CeIrSi3 (I4mm): calculated and measured properties

Lattice constant c: experiment: 9.715 Å (BaNiSn3 type) | calculated: DFT (PBE) 9.809 Å; DFT (PBEsol) 9.732 Å
Lattice constant a: experiment: 4.252 Å; 4.247 Å (polycrystal, 295 K, powder X-ray diffraction) | calculated: DFT (PBEsol) 4.194 Å; DFT (PBE) 4.241 Å
Band gap: experiment: 0 eV (a metal, no gap) | calculated: PBEsol+U+SOC 0.00 eV; LDA (VWN) 0.00 eV; HSE12s 0.00 eV; DFT (PBE) 0.00 eV; PBEsol+U 0.00 eV; DFT (PBEsol) 0.00 eV; DFT (r2SCAN) 0.00 eV